Simulation summary

DFT (PBEsol) predicts that lithium aluminum selenide (LiAlSe2) (R3m) has a volume of 22.7 Å³/atom.
MACE-MPA-0 (machine-learned potential) gives CsK2 (P63/mmc) (ε_biax = -3% in the (0001) plane) a volume of 84.1 Å³/atom.
PET-OMAD-S (machine-learned potential) gives SnGeSSe (R3m) a volume of 22.8 Å³/atom.
DFT (PBE) predicts that Si2CGe (P-4m2) (+1% biaxial strain in the (001) plane) has a volume of 15.6 Å³/atom.
PW91 predicts that Pd2PtCo3O6 (C2/m) (under 2.5 GPa) has a volume of 10.4 Å³/atom.
DFT (PBEsol) gives Sr2TiSnO6 (Pmm2) a volume of 12.6 Å³/atom.
r²SCAN+rVV10 predicts that InGaN2 (P4/mmm) has a volume of 11.2 Å³/atom.
DFT (PBEsol) gives LiAgB2C2 (P-3m1) a volume of 8.7 Å³/atom.
DFT (PBE) predicts that CrSe (F-43m) has a volume of 24.5 Å³/atom. As measured, CrSe (P63/mmc) has a volume of 17.69 Å³/atom (diffraction).
DFT-LDA predicts that GeSi2C2 (R3m) has a volume of 12.2 Å³/atom.
DFT-LDA gives OsRh3B8 (Amm2) (-2.4% biaxial strain in the (001) plane) a volume of 8.6 Å³/atom.
DFT-LDA gives In2SeS (R3m) (-0.75% uniaxial strain parallel to [0001]) a volume of 26.0 Å³/atom.
GFN1-xTB (tight binding) gives GaAl2PAs2 (I-4m2) a volume of 22.2 Å³/atom.
DFT (PBEsol) predicts that PbGe7 (P3m1) has a volume of 24.9 Å³/atom.
DFT-LDA gives 4H-silicon carbide (ε_biax = +0.75% in the (0001) plane) a volume of 10.4 Å³/atom. Measurements on unstrained SiC (R3m) find a volume of 10.33 Å³/atom (diffraction).
SevenNet-0 (machine-learned potential) gives EuCo2Ge2 (I4/mmm) a volume of 16.9 Å³/atom.
DFT (PBEsol) gives In3AlP2As2 (C2) a volume of 25.3 Å³/atom.
DFT (PBEsol) gives yttrium nitride (YN) (P63/mmc) a volume of 16.8 Å³/atom. As measured, YN (Fm-3m) has a volume of 14.50 Å³/atom (diffraction).
DFT (PBE) predicts that SnMo2CGe2 (P3m1) has a volume of 16.3 Å³/atom.
r2SCAN meta-GGA predicts that CsLiZnF4 (P4/mmm) has a volume of 16.1 Å³/atom.
DFT (PBE) predicts that Nb4AsP3 (Cc) (Cc chemical order, 38% hetero-pairs) has a volume of 16.4 Å³/atom.
DFT (PBE) predicts that L10 NiFe (P4/mmm) has a volume of 11.3 Å³/atom. Experimentally, it has a volume of 11.49 Å³/atom (diffraction).
PET-MAD-S 1.6 (machine-learned potential) gives ZrMoN2 (C2/m) (ε_biax = -1.6% in the (001) plane) a volume of 11.1 Å³/atom.
DFT (PBEsol) gives Ga4PSb3 (P-43m) a volume of 26.2 Å³/atom.
PET-OMat-S (machine-learned potential) predicts that Nb2CN (P-3m1) (ε_biax = +1% in the (0001) plane) has a volume of 11.3 Å³/atom.
DFT (PBE) gives Mg3Zn2O5 (I4/mmm) (under 5 GPa) a volume of 9.5 Å³/atom.
GFN1-xTB (tight binding) predicts that SiSn (Cm) has a volume of 26.8 Å³/atom.
SevenNet-0 (machine-learned potential) gives ZrW3TiC5 (R3m) (ε_biax = +2.4% in the (0001) plane) a volume of 11.0 Å³/atom.
DFT (PBE) predicts that YScNb2O8 (P1) has a volume of 11.7 Å³/atom.
r2SCAN meta-GGA gives Ti2SiGe (Immm) a volume of 15.2 Å³/atom.
rigid-ion Morse (force field) predicts that GeSi2O6 (C222) (+1% uniaxial strain parallel to [010]) has a volume of 14.9 Å³/atom.
PET-OMat-S (machine-learned potential) gives InGaAs2 (P3m1) (ε_biax = -3% in the (10-10) plane) a volume of 25.7 Å³/atom.